Calculated properties

Formula; Space group; System; Theory; V/N [Å3/atom]; experimental value
CdHg2Se2Te; Imm2; -; DFT-PBEsol; 30.5; -
cubic cadmium(II) sulfide; F4̄3m; -2% uniaxial strain along [001]; DFT-r2SCAN; 25.3; unstrained CdS (F-43m): volume = 24.81 Å³/atom (diffraction)
RbKS₅; Cm; at 3 GPa; r²SCAN+SOC; 25.4; -
Ga₂AlAsSb₂; Imm2; -; DFT-PBEsol; 26.6; -
CuAuAl₂S₄; I4̄; -; DFT-HSE06; 19.8; -
W2B; I4/mcm; +3% uniaxial strain along [100]; DFT-HSE06; 12.3; unstrained W2B (I4/mcm): volume = 12.26 Å³/atom (diffraction)
MoCo; Pmma; -; DFT-PBEsol; 12.5; -
GaSeCl; P2₁/m; -; rVV10; 26.2; -
W₈Pd; I4/mmm; -; PET-MAD-S 1.6 (machine-learned potential); 15.9; -
lithium zinc phosphide; P4/nmm; -; DFT-PBEsol; 15.6; LiZnP (F-43m): volume = 16.08 Å³/atom (diffraction)
VMnGa; I4mm; -0.75% uniaxial strain along [001]; LAK; 13.0; -
Mg₃ZnO₄; P4̄3m; at 16 GPa; PET-OMAD-S (machine-learned potential); 10.8; -